First-principles data

We ran r²SCAN on Li15Au17 (Fm-3m) and found that its enthalpy of formation is -0.50 eV per atom.

When Hf3O (R-3c) is calculated with r²SCAN, the enthalpy of formation is -1.46 eV per atom.

When Cr7C5 (C2/m) is calculated with r²SCAN, the enthalpy of formation is 0.06 eV per atom.

We ran r²SCAN on Hf2TaN2 (P4/nmm) and found that its enthalpy of formation is -1.52 eV per atom.

We ran r²SCAN on monoclinic Nb12WO33 and found that its enthalpy of formation is -2.84 eV per atom.

We ran PBEsol on YIr3B (Cm) and found that its enthalpy of formation is -0.65 eV per atom.

We ran r²SCAN on Ta36Si17C18Sb (P-6m2) and found that its enthalpy of formation is -0.55 eV per atom.

We ran r2SCAN+rVV10 on Ag3TaSe4 (P-43m) and found that its enthalpy of formation is -0.43 eV per atom.

When Ti15Ga5Sn4 (Cmcm) is calculated with r²SCAN, the enthalpy of formation is -0.44 eV per atom.

As measured, RhGe (Pnma) has a formation enthalpy of -0.5897 eV/atom (direct synthesis calorimetry). When orthorhombic rhodium germanide is calculated with r²SCAN, the enthalpy of formation is -0.56 eV per atom.

When LaNi2Ir3 (P6/mmm) is calculated with r²SCAN, the enthalpy of formation is -0.45 eV per atom.

We ran r2SCAN+D4 on Au2Hg (Cmcm) and found that its enthalpy of formation is 0.03 eV per atom.